Calculations on GeRu2O6 (P21/c, no. 14) with r2SCAN yield a volume of 10.2 Å³ per atom. Calculations on CuGe2O5 (Pnnm, no. 58) with r2SCAN yield a volume of 12.2 Å³ per atom. With r²SCAN+U, we obtain for Cu3FeRh4O9 (R3m, no. 160) a volume of 11.6 Å³ per atom. Calculations on ilmenite-type sodium bismuthate with r2SCAN yield a volume of 14.3 Å³ per atom. As measured, it has a volume of 14.31 Å³/atom (diffraction).